First-principles data

AM05 gives a neutral oxygen vacancy (site 2 of 2) in MnCr<sub>2</sub>O<sub>4</sub> (F-43m) (28-atom supercell) a M<sub>tot</sub> per cell of 24 μB and a maximum site-projected spin moment of 4.413 μB.
DFT (PBEsol) gives a (010) slab of Ti<sub>2</sub>VCN<sub>2</sub> (Immm) (d<sub>slab</sub> = 4.2 Å) a surface energy per unit area of 1.67 J m-2.
GFN1-xTB (tight binding) gives Ge3Si7 (Imm2) a volume per atom of 22.7 Å³/atom.
rSCAN predicts that a neutral oxygen vacancy in Fe<sub>2</sub>O<sub>3</sub> (R-3c) (40-atom supercell) has a density of states within about 0.4 eV of the Fermi energy of 0.508 states/eV per atom, a DOS spin polarization near E<sub>F</sub> of -14.40 %, a M<sub>tot</sub> per cell of 46.16 μB and a maximum site-projected spin moment of 3.712 μB.
When BaNbO3 (Pm-3m) is measured, the volume is 13.18 Å³/atom (diffraction). DFT (PBE) gives cubic perovskite BaNbO<sub>3</sub> a volume per atom of 14.0 Å³/atom.
DFT (r2SCAN) predicts that PtNiGeSi (P2<sub>1</sub>/m) has a density of states within about 0.2 eV of the Fermi energy of 0.343 states/eV per atom.
DFT (PBE) predicts that a (10-10) thin film of ZnS (~13 Å thick, outermost S replaced by Te) has an electron affinity χ of 3.68 eV.
DFT (PBEsol) predicts that a (001) slab of FeSb<sub>2</sub> (Pnnm) (d<sub>slab</sub> = 7.8 Å) (remark: doubtful) has a surface energy per unit area of 1.30 J m-2.
hybrid DFT (HSE06) gives Ge<sub>4</sub>ZrNbTi<sub>2</sub>O<sub>16</sub> (I222) a total magnetic moment per atom of 0.04 μB/atom.
In the lab, PbCl2 (Pnma) shows a band gap of 4.86 eV (probably a direct gap, at an unstated temperature, from optical spectra, on microcrystals embedded in NaCl). DFT (PBEsol) predicts that a (010) slab of cotunnite (PbCl<sub>2</sub>) (d<sub>slab</sub> = 9.0 Å) has a calculated electronic band gap of 3.48 eV.
DFT (PBEsol) predicts that MgGeSi<sub>2</sub>N<sub>4</sub> (I-4) (remark: doubtful: it includes the strain energy of another functional's geometry) has a ΔH<sub>mix</sub> relative to MgSiN<sub>2</sub> (I-42d) and GeSiN<sub>2</sub> (I-42d) of 35.19 meV per atom.
MS2 gives BaPb3 (R-3m) a density of states within about 0.4 eV of the Fermi energy of 0.503 states/eV per atom.
DFT (PBEsol) predicts that TiTaNbC<sub>3</sub> (Pm) has a density of states within about 0.4 eV of the Fermi energy of 0.316 states/eV per atom.
MS2 gives Fe<sub>3</sub>Co<sub>4</sub>Ni<sub>5</sub> (Pmm2) a density of states within about 0.4 eV of the Fermi energy of 0.563 states/eV per atom, a DOS spin polarization near E<sub>F</sub> of -42.53 % and a maximum site-projected spin moment of 2.940 μB.
DFT (r2SCAN) predicts that chlorine replacing sulfur in Cd<sub>2</sub>SSe (P4/nmm) (substituted fraction x = 1/8) (remark: doubtful: it includes the strain energy of another functional's geometry) has a ΔE<sub>sub</sub> of -0.74 eV.
rev-vdW-DF2 gives TiMnIr<sub>2</sub>Br<sub>12</sub> (C2) a total magnetic moment per atom of 0.31 μB/atom.
In experiments on CdO (Fm-3m), the optical gap is 2.3 eV (undoped). r²SCAN+D4 predicts that CdO (F-43m) (remark: doubtful: so small a gap may close between the k-points) has a calculated electronic band gap of 0.04 eV.
DFT (LDA) predicts that Ni3Ga2Sb2 (C2/m) has a calculated electronic band gap of 0.00 eV.
DFT (PBEsol) gives a neutral aluminum vacancy (site 1 of 2) in GaAl<sub>2</sub>Sb<sub>3</sub> (P3m1) (24-atom supercell) a mean radial displacement of the defect's first coordination shell (positive outward) of -0.326 Å and a maximum host-atom displacement Δr<sub>max</sub> of 0.403 Å.
Experiment gives GaAsO4 (P3121) a volume of 13.61 Å³/atom (173 K, diffraction). DFT (PBEsol) gives alpha-quartz-type GaAsO4 (P3121) a volume per atom of 13.8 Å³/atom.
Experimentally, undoped SrTiO3 (perovskite, Pm-3m) has a band gap of 3.25 eV (ellipsometry). DFT (PBE) predicts that cadmium replacing strontium in cubic SrTiO<sub>3</sub> (Pm-3m) (substituted fraction x = 1/8) has a calculated max. energy gap near E<sub>F</sub> of 1.873 eV and a calculated energy gap between occupied and unoccupied states of 1.873 eV.
DFT (PBE) predicts that a (010) slab of LiAgTa<sub>2</sub>Te<sub>6</sub> (C2/m) (d<sub>slab</sub> = 3.7 Å) has a valence band maximum below the vacuum level of 4.88 eV.
DFT (PBE) gives a (110) thin film of Ni<sub>2</sub>HgSi (thickness t ≈ 8 Å (ordered-cell indices)) a lattice parameter a of 4.035 Å, a b lattice parameter of 6.672 Å, an average nearest-neighbor distance of 2.435 Å and a thickness between the outermost atoms of 6.750 Å.
DFT (PBEsol) gives a neutral titanium vacancy in TiVSi<sub>4</sub> (P2/c) (vs. pure elements, 24 atoms/cell) (remark: doubtful: it includes the strain energy of another functional's geometry) a ΔE<sub>f</sub> of 3.28 eV.